r2SCAN predicts that tetragonal cadmium ferrite (I41/amd, No. 141) ((001) plane strained biaxially by +2%) has a largest spin moment on one atom of 4.075 μB.
PBE gives fcc cobalt a volume of 10.9 Å³ per atom. When it is measured, the volume is 11.17 Å³/atom (diffraction).
PET-OMat-S (machine-learned potential) predicts that tetragonal RbLi2SrSe4 (I4mm, No. 107) (remark: without LO-TO splitting) has a highest zone-center phonon of 427 cm⁻¹.
PBEsol gives Sn2STe (R-3m) a bulk modulus of 53 GPa.
PBE predicts that orthorhombic VTaO4 (Cmmm, No. 65) has a density of 7.255 g/cm³, a mean distance to the nearest neighbour of 2.003 Å, a lattice constant a of 6.617 Å, a lattice constant b of 6.743 Å, a lattice constant c of 3.035 Å and a shortest distance from V to another atom of 2.007 Å.
PBEsol predicts that trigonal CaSnMoO6 (P312, No. 149) (remark: without LO-TO splitting) has a highest zone-center phonon of 732 cm⁻¹.
PET-OMat-S (machine-learned potential) predicts that orthorhombic TaRuRhCo (Pmmm, No. 47) (remark: without LO-TO splitting) has a highest zone-center phonon of 221 cm⁻¹.
TPSS predicts that w-aluminum nitride has a volume of 10.5 Å³ per atom. Experiment gives it a volume of 10.43 Å³/atom (diffraction).
PW91 predicts that Ga2InBN4 (Pm) (remark: doubtful: it includes the strain energy of another functional's geometry) has a formation energy of -0.17 eV per atom.
GLLB-SC gives a nanosheet of PtPdSe2S2 (in-plane strain: +1.6%, biaxial) an electron effective mass of 0.60 electron masses.
LDA predicts that monoclinic magnesium metasilicate (C2/m, No. 12) ((100) plane strained biaxially by -3%) (remark: without LO-TO splitting) has a highest zone-center phonon of 1083 cm⁻¹. When unstrained MgSiO3 (R-3) is measured, the highest zone-centre phonon is 802 cm⁻¹ (powder, 293 K, Raman spectroscopy).
PBE gives tetragonal La2MnN2Cl2 (I4/mmm, No. 139) a formation energy of -1.58 eV per atom.
Stillinger-Weber (force field) gives rhombohedral ordered Cd0.5Hg0.5S (R3m, No. 160) ((0001) plane strained biaxially by +1.2%) an energy relative to the unstrained cell of 2.817 meV/atom and a mean in-plane stress, positive in tension of 1.475 GPa.
r2SCAN+D3(BJ)-ATM predicts that hexagonal AlBNAs (P-6m2, No. 187) (remark: doubtful: it relaxed to a cell whose proportions differ from the given one's by over 8%) has a volume of 15.8 Å³ per atom.
PBE+D3(BJ) predicts that alpha-MgCl2 (R-3m) has a volume of 22.1 Å³ per atom. In experiments on it, the volume is 21.88 Å³/atom (diffraction).
SevenNet-l3i5 (machine-learned potential) predicts that tetragonal ThBiSe (P4/nmm, No. 129) has an elastic constant C44 of 11.63 GPa, a Poisson's ratio (Hill average) of 0.390, a longitudinal speed of sound in a polycrystal of 3.098 km/s, a transverse speed of sound in a polycrystal of 1.313 km/s and an elastic Debye temperature of 144.4 K.
HSE06 gives tetragonal zinc(II) oxide (P4/mmm, No. 123) (ε_biax = +2.4% in the (001) plane, all other strains zero) (remark: doubtful: the step to a band edge, which was taken from another method's bands, may not hold here) a calculated band gap of 1.04 eV. Measurements on unstrained ZnO (P63mc) find a band gap of 3.2 eV (300 K).
PBE predicts that TiNi3GeSi3 (Pm) (+3% biaxial strain in the (001) plane) has a lattice constant a of 5.859 Å, a lattice constant b of 3.137 Å, a lattice constant c of 6.034 Å, a density of 5.708 g/cm³, a mean distance to the nearest neighbour of 2.380 Å and a shortest distance from Ge to its first shell of neighbours of 2.374 Å.
PBEsol predicts that orthorhombic Ag3Cd (Pnnm, No. 58) has a density of states within about 0.2 eV of the Fermi level of 0.270 states/eV per atom.
LDA gives monoclinic ordered Sn0.5Ge0.5Se2 (P2/m, No. 10) ((100) plane strained biaxially by +1.5%) a mean in-plane stress, positive in tension of 1.265 GPa.
LDA predicts that SnGe (F-43m) (at 1.5 GPa) (remark: without LO-TO splitting) has a highest zone-center phonon of 240 cm⁻¹.
PBE gives tetragonal HfWO5 (I4mm, No. 107) (remark: doubtful) a hole mass (harmonic mean over directions) of 1.609 m_e.
PBEsol gives Cs2Ca2Cl5Br (Cmmm) an electron effective mass of 0.37 electron masses.
rVV10 predicts that trigonal NiAl2 (P-3m1, No. 164) has a density of states within about 0.2 eV of the Fermi level of 0.424 states/eV per atom and a mean Fermi velocity of 5.731 10⁵ m/s.